formula	symmetry	case	method	remark	atomic volume [Å3/atom]	lab value
GaSbNAs	Pmn2_1	-	LDA	-	19.0	-
Bi3AsO4F4	P1	-	SevenNet-0+D3(BJ) (machine-learned potential)	-	16.9	-
CoGe2N2S2	C2/m	at a pressure of 2 GPa	LDA	-	12.6	-
diamond (carbon)	-	-	LDA	-	5.5	volume 5.67 Å³/atom (293 K, diffraction)
Cu2CdGeSe2Te2	C2	-	PBEsol	-	25.2	-
Al2BPAs2	P3m1	-0.5% biaxial strain parallel to (0001)	r²SCAN	-	19.0	-
cadmium(II) selenide	R3m	-	HSE06	-	29.0	CdSe (P63mc): volume 28.05 Å³/atom (diffraction)
TiPtAuLi	I-4m2	-	HSE06	-	15.0	-
AgMnO2	C2/m	-2% biaxial strain in the (100) plane	HISS	not the ground state	12.4	-
B5P2AsBi2	C2	-	optB86b-vdW	-	15.2	-
LuLaC2	R-3m	-	r²SCAN	-	17.4	-
HfZrGe2O8	I-4	-	optB88-vdW	-	10.7	-
V3S5Se	P3m1	-	HSE06+D3(BJ)	-	16.6	-
TaMo3Se7Te	P3m1	at a pressure of 4.5 GPa	BEEF-vdW	-	20.6	-
tricopper silicide	Pm-3m	-	WC	-	11.6	-
NiCo2SiGe	P-6m2	at a pressure of 12 GPa	HSE06	-	11.3	-